Simulation summary

Task: estimate the DFT-PBEsol result for SrVSb2 [I4/mmm] (+1% biaxial strain in the (110) plane).
Answer: density of states within about 0.2 eV of the Fermi level 0.658 states/eV per atom, largest spin moment on one atom 1.310 μB, energy relative to the unstrained cell 1.183 meV/atom and mean in-plane stress, positive in tension 0.897 GPa

Task: estimate the PW91 result for Cu3MgO4 [P3m1, trigonal].
Answer: density of states within about 0.2 eV of the Fermi level 0.935 states/eV per atom

Task: estimate the DFT (LDA) result for epsilon-titanium hydride (+1% biaxial strain in the (110) plane, other dimensions held).
Answer: density of states within about 0.2 eV of the Fermi level 0.463 states/eV per atom, mean Fermi velocity 2.107 10⁵ m/s, energy relative to the unstrained cell 0.834 meV/atom and mean in-plane stress, positive in tension 3.085 GPa

Q: What does PW91 give for hcp Pd [P63/mmc]?
A: The density of states within about 0.2 eV of the Fermi level is 2.468 states/eV per atom, the mean Fermi velocity is 2.252 10⁵ m/s, the shear modulus (Hill average) is 38.72 GPa, the Young's modulus (Hill average) is 107.8 GPa, the Poisson's ratio (Hill average) is 0.392 and the longitudinal speed of sound in a polycrystal is 4.345 km/s.
As measured, Pd (Fm-3m) has a Young's modulus of 112 GPa (in tension) and a Poisson's ratio of 0.39 (polycrystal, 295 K). As measured, Pd (fcc, Fm-3m) has a shear modulus of 50 GPa (298 K, annealed) and a longitudinal speed of sound of 4540 m/s, or 4.54 km/s (293 K).

Task: estimate the rev-vdW-DF2 result for Si3C2 [R3m] (-4.5% biaxial strain in the (0001) plane, other dimensions held).
Answer: density of states within about 0.2 eV of the Fermi level 0.107 states/eV per atom, energy relative to the unstrained cell 55.43 meV/atom and mean in-plane stress, positive in tension -18.91 GPa

Task: estimate the DFT-r2SCAN result for MoN2Zr [R-3m, rhombohedral] (at 5 GPa).
Answer: density of states within about 0.2 eV of the Fermi level 0.488 states/eV per atom and mean Fermi velocity 5.015 10⁵ m/s

Task: estimate the DFT-PBEsol result for copper indium oxide [P4mm, tetragonal] (at 6 GPa).
Answer: density of states within about 0.2 eV of the Fermi level 0.251 states/eV per atom and mean Fermi velocity 6.367 10⁵ m/s

Task: estimate the DFT-r2SCAN result for CoO2Zn [P-6m2, hexagonal].
Answer: density of states within about 0.2 eV of the Fermi level 0.391 states/eV per atom, spin polarisation near the Fermi level -99.83 % and largest spin moment on one atom 2.672 μB

Task: estimate the DFT (LDA) result for Mo3Nb2 [C2/m, monoclinic].
Answer: density of states within about 0.2 eV of the Fermi level 0.554 states/eV per atom

Q: What does DFT-PBE give for Ba2CoS6W [Fm-3m, cubic] (at 8 GPa) (remark: doubtful)?
A: The density of states within about 0.2 eV of the Fermi level is 0.353 states/eV per atom and the spin polarisation near the Fermi level is -3.67 %.

Task: estimate the rev-vdW-DF2 result for CdCuO4Pb2 [P4/mmm, tetragonal].
Answer: density of states within about 0.2 eV of the Fermi level 0.105 states/eV per atom

Task: estimate the WC result for palladium monosilicide [P213, cubic].
Answer: density of states within about 0.2 eV of the Fermi level 0.315 states/eV per atom

Q: What does WC give for titanium carbide [P63/mmc, hexagonal]?
A: The density of states within about 0.2 eV of the Fermi level is 0.121 states/eV per atom.

Task: estimate the PW91 result for WVO4 [Cmmm].
Answer: density of states within about 0.2 eV of the Fermi level 0.426 states/eV per atom, spin polarisation near the Fermi level 62.67 % and largest spin moment on one atom 1.607 μB

Q: What does DFT-PBE give for GeMoSi3Ta [Amm2, orthorhombic] (+0.75% biaxial strain in the (001) plane)?
A: The density of states within about 0.2 eV of the Fermi level is 0.264 states/eV per atom.

Q: What does RPBE+SOC give for BiMg2 [P6/mmm, hexagonal] (remark: doubtful)?
A: The density of states within about 0.2 eV of the Fermi level is 0.609 states/eV per atom.

Task: estimate the DFT-PBEsol result for LiO2Ti [P4/mmm, tetragonal].
Answer: density of states within about 0.2 eV of the Fermi level 0.273 states/eV per atom, mean Fermi velocity 5.650 10⁵ m/s, shear modulus (Hill average) 134.0 GPa, Young's modulus (Hill average) 331.6 GPa, elastic constant C11 312.4 GPa and elastic constant C12 180.9 GPa

Task: estimate the DFT-PBEsol result for WCrCuAl5 [P4/mmm] (remark: doubtful).
Answer: density of states within about 0.2 eV of the Fermi level 0.167 states/eV per atom

Q: What does DFT-PBEsol give for Ge2NiPt [Pmn21, orthorhombic] (+5.4% shear strain between [010] and [001])?
A: The density of states within about 0.2 eV of the Fermi level is 0.303 states/eV per atom, the energy relative to the unstrained cell is 13.16 meV/atom and the shear stress is 5.265 GPa.

Q: What does SCAN give for Fe5Pt3 [Im-3m, cubic]?
A: The density of states within about 0.2 eV of the Fermi level is 1.022 states/eV per atom, the spin polarisation near the Fermi level is -72.41 % and the largest spin moment on one atom is 3.214 μB.

Q: What does r2SCAN+D3(BJ) give for Cu2N2Sr [P2/m, monoclinic] (+0.75% biaxial strain in the (010) plane)?
A: The density of states within about 0.2 eV of the Fermi level is 0.619 states/eV per atom.

Q: What does GFN1-xTB (tight binding) give for ordered TiS0.5Se1.5 [P3m1, trigonal] (remark: doubtful: it relaxed to a cell whose proportions differ from the given one's by over 8%)?
A: The density of states within about 0.2 eV of the Fermi level is 0.715 states/eV per atom.

Q: What does WC give for a two-dimensional (2D) nanosheet of Mo2ReS5Se (+2% uniaxial strain along a shortest lattice vector)?
A: The density of states within about 0.2 eV of the Fermi level is 0.444 states/eV per atom.

Task: estimate the DFT-PBE result for Ga2NbSb2Sc [Amm2, orthorhombic].
Answer: density of states within about 0.2 eV of the Fermi level 0.337 states/eV per atom

Task: estimate the vdW-DF2 result for MoO2S2W [P-6m2, hexagonal].
Answer: density of states within about 0.2 eV of the Fermi level 0.170 states/eV per atom, shear modulus (Hill average) 30.66 GPa, Young's modulus (Hill average) 80.09 GPa, elastic constant C11 266.8 GPa, elastic constant C12 76.37 GPa and elastic constant C13 13.45 GPa

Q: What does DFT-PBE give for AlInO3 [Pm-3m, cubic] (at 3 GPa)?
A: The density of states within about 0.2 eV of the Fermi level is 0.247 states/eV per atom.

Task: estimate the RPBE result for CaCu5-type lanthanum pentanickel.
Answer: density of states within about 0.2 eV of the Fermi level 0.989 states/eV per atom, spin polarisation near the Fermi level -46.52 % and largest spin moment on one atom 0.356 μB

Q: What does r2SCAN+rVV10 give for AlBiSb2Te6 [R3m, rhombohedral]?
A: The density of states within about 0.2 eV of the Fermi level is 0.029 states/eV per atom.

Task: estimate the DFT-r2SCAN result for BHfRu [P-62m, hexagonal].
Answer: density of states within about 0.2 eV of the Fermi level 0.223 states/eV per atom

Q: What does DFT-PBEsol give for Co6MoTa [P-6m2, hexagonal]?
A: The density of states within about 0.2 eV of the Fermi level is 0.959 states/eV per atom.

Q: What does DFT-PBE give for bismuth antimonide [P63/mmc, hexagonal]?
A: The density of states within about 0.2 eV of the Fermi level is 0.434 states/eV per atom and the mean Fermi velocity is 7.305 10⁵ m/s.

Task: estimate the DFT-r2SCAN result for AgSn2Sb2 [P-3m1] (at 2 GPa).
Answer: density of states within about 0.2 eV of the Fermi level 0.482 states/eV per atom